Computed values

- Cu2ZnGeTe4 (I-42m), +1% biaxial strain in the (110) plane: r²SCAN lattice constant a 6.034 Å, lattice constant c 12.11 Å, density 5.844 g/cm³, mean distance to the nearest neighbour 2.589 Å, shortest distance from Te to its first shell of neighbours 2.563 Å, longest distance from Te to its first shell of neighbours 2.685 Å [experiment: unstrained Cu2ZnGeTe4 (I-42m): a = 5.999 Å (reported as stannite, Cu/Zn disorder likely, X-ray diffraction); unstrained Cu2ZnGeTe4 (stannite, I-42m): density 6.067 g/cm³ (300 K, X-ray)]
- Hf₃GeN (Cmcm), -0.8% biaxial strain in the (100) plane: r²SCAN lattice constant a 3.448 Å, lattice constant b 10.94 Å, lattice constant c 8.422 Å, density 13.01 g/cm³, mean distance to the nearest neighbour 2.332 Å, shortest distance from N to its first shell of neighbours 2.196 Å
- Mo₂W₂P₅As₃ (Cm), at 1.5 GPa: r²SCAN lattice constant a 15.27 Å, lattice constant b 3.205 Å, lattice constant c 10.19 Å, density 8.385 g/cm³, mean distance to the nearest neighbour 2.326 Å, shortest distance from As to its first shell of neighbours 2.256 Å
- Fe-Pt-Pd-Ni compound Fe₃PtPdNi₇ (Pmmm): r²SCAN lattice constant a 3.662 Å, lattice constant b 3.674 Å, lattice constant c 10.50 Å, density 10.35 g/cm³, mean distance to the nearest neighbour 2.494 Å, shortest distance from Pd to its first shell of neighbours 2.594 Å
- NiSi2P3 (Cm): r²SCAN lattice constant a 6.254 Å, lattice constant b 10.86 Å, lattice constant c 6.409 Å, density 3.353 g/cm³, mean distance to the nearest neighbour 2.194 Å, β of the conventional cell 109.1 °
- Os-Fe-Ga compound Os₄FeGa₅ (P4/mmm), +0.8% biaxial strain in the (110) plane: GGA-PBEsol lattice constant a 3.002 Å, lattice constant c 14.94 Å, density 14.37 g/cm³, mean distance to the nearest neighbour 2.574 Å, shortest distance from Fe to its first shell of neighbours 2.518 Å, longest distance from Fe to its first shell of neighbours 2.543 Å
- YScAu₂Si₂ (yttrium scandium gold silicide) (P3m1): r²SCAN lattice constant a 4.282 Å, lattice constant c 7.197 Å, density 8.486 g/cm³, mean distance to the nearest neighbour 2.648 Å, shortest distance from Y to its first shell of neighbours 2.948 Å, longest distance from Y to its first shell of neighbours 3.612 Å
- 87R-SiC, -1.2% biaxial strain in the (11-20) plane: HSE lattice constant a 3.049 Å, lattice constant c 216.0 Å, density 3.303 g/cm³, mean distance to the nearest neighbour 1.866 Å, shortest distance from C to its first shell of neighbours 1.865 Å, longest distance from C to its first shell of neighbours 1.876 Å [experiment: unstrained SiC (87R, R3m): a = 3.073, c = 218.657 Å; unstrained SiC (moissanite, P63mc): density 3.22 g/cm³ (single crystal)]
- InGaPSb (Pmmm): GGA-PBEsol lattice constant a 3.628 Å, lattice constant b 4.576 Å, lattice constant c 5.077 Å, density 6.644 g/cm³, mean distance to the nearest neighbour 2.920 Å
- NaCl-type InAs, at 2 GPa: r²SCAN lattice constant a 5.637 Å, density 7.036 g/cm³, mean distance to the nearest neighbour 2.819 Å, shortest distance from As to its first shell of neighbours 2.819 Å, longest distance from As to its first shell of neighbours 2.819 Å, change in volume -2.579 % [experiment: InAs (F-43m) at ambient pressure: density 5.66 g/cm³ (given as specific gravity)]
- Sc-Fe-Co compound Sc₄FeCo (P4/mmm): GGA-PBEsol lattice constant a 3.084 Å, lattice constant c 11.46 Å, density 4.488 g/cm³, mean distance to the nearest neighbour 2.641 Å
- In₂Ga₃Al₃As₈ (indium gallium aluminum arsenide) (P3m1), P3m1 order with 20% unlike pairs: HSE lattice constant a 4.077 Å, lattice constant c 26.89 Å, density 4.799 g/cm³, mean distance to the nearest neighbour 2.481 Å
- Pt3Au (Pm-3m): GGA-PBEsol lattice constant a 3.956 Å, density 20.99 g/cm³, mean distance to the nearest neighbour 2.797 Å
- stannite-type ZnCu₂GeSe₄, at 2 GPa: r²SCAN lattice constant a 5.529 Å, lattice constant c 11.09 Å, density 5.690 g/cm³, mean distance to the nearest neighbour 2.384 Å, shortest distance from Cu to its first shell of neighbours 2.370 Å, longest distance from Cu to its first shell of neighbours 2.370 Å [experiment: ZnCu2GeSe4 (stannite, I-42m) at ambient pressure: a = 5.62, c = 11.06 Å, density 5.52 g/cm³ (X-ray)]
- BaAgBiTe₃ (barium silver bismuth telluride) (P2₁/m): r²SCAN lattice constant a 9.402 Å, lattice constant b 4.574 Å, lattice constant c 10.07 Å, density 6.607 g/cm³, mean distance to the nearest neighbour 3.071 Å, β of the conventional cell 103.6 °
- B₄PAsSb₂ (Amm2), at 1 GPa: r²SCAN lattice constant a 3.489 Å, lattice constant b 6.978 Å, lattice constant c 9.955 Å, density 5.381 g/cm³, mean distance to the nearest neighbour 2.082 Å, mean distance from the B site to its 4 nearest neighbours 2.146 Å
- AlGaAsSb (Pmc2₁): r²SCAN lattice constant a 4.176 Å, lattice constant b 7.220 Å, lattice constant c 6.878 Å, density 4.699 g/cm³, mean distance to the nearest neighbour 2.517 Å
- Hg-Cu compound Hg₃Cu₇ (C2/m), +3% uniaxial strain along [001]: r²SCAN lattice constant a 13.98 Å, lattice constant b 3.864 Å, lattice constant c 5.565 Å, density 12.00 g/cm³, mean distance to the nearest neighbour 2.621 Å, shortest distance from Hg to its first shell of neighbours 2.643 Å
- Ti₃Zr₃C₂N₄ (Pmm2), +2.4% uniaxial strain along [010]: r²SCAN lattice constant a 3.140 Å, lattice constant b 4.585 Å, lattice constant c 9.428 Å, density 6.083 g/cm³, mean distance to the nearest neighbour 2.184 Å, shortest distance from N to its first shell of neighbours 2.138 Å
- HfTi₃O₈ (hafnium titanium oxide) (C2/m): r²SCAN lattice constant a 9.285 Å, lattice constant b 6.059 Å, lattice constant c 4.660 Å, density 5.701 g/cm³, mean distance to the nearest neighbour 1.966 Å, β of the conventional cell 90.40 °
- TlFeSe₂ (thallium iron selenide) (C2/m), -3% uniaxial strain along [010]: r²SCAN (remark: not the ground state; doubtful) lattice constant a 12.07 Å, lattice constant b 5.096 Å, lattice constant c 7.126 Å, density 7.152 g/cm³, mean distance to the nearest neighbour 2.462 Å, shortest distance from Tl to its first shell of neighbours 3.151 Å [experiment: TlFeSe2 (C2/m): a = 11.973, b = 5.49, c = 7.111 Å (X-ray diffraction, on the paper's own axes)]
- Ag4TeS5 (I4/m), at 7.5 GPa: r²SCAN lattice constant a 8.295 Å, lattice constant c 5.199 Å, density 6.678 g/cm³, mean distance to the nearest neighbour 2.573 Å, shortest distance from Ag to its first shell of neighbours 2.568 Å, longest distance from Ag to its first shell of neighbours 2.686 Å
- GeF₄ (C2/c): r2SCAN+D3(BJ) (remark: doubtful) lattice constant a 8.944 Å, lattice constant b 4.270 Å, lattice constant c 8.189 Å
- Ca-Mg-Au-Ga compound Ca₂MgAu₄Ga₃ (P4̄m2): r²SCAN lattice constant a 4.367 Å, lattice constant c 10.87 Å, density 8.826 g/cm³, mean distance to the nearest neighbour 2.713 Å